In2Bi (P63/mmc): calculated and measured properties

Debye temperature. Experiment gives 92 K (single crystal, calorimetric, normal-state specific heat in 0.5 T). Calculations give 124 K with r2SCAN+rVV10.

Lattice constant a. Measurements give 5.473 Å (hexagonal, single crystal, 150 K, single-crystal X-ray diffraction) and 5.496 Å (C7). Calculations give 5.406 Å with DFT-LDA, 5.403 Å with DFT (PBEsol) and 5.499 Å with DFT (PBE).

Lattice constant c. Experiment gives 6.533 Å (hexagonal, single crystal, 150 K, single-crystal X-ray diffraction) and 6.579 Å (C7). Calculations give 6.606 Å with DFT (PBEsol), 6.377 Å with DFT-LDA and 6.754 Å with DFT (PBE).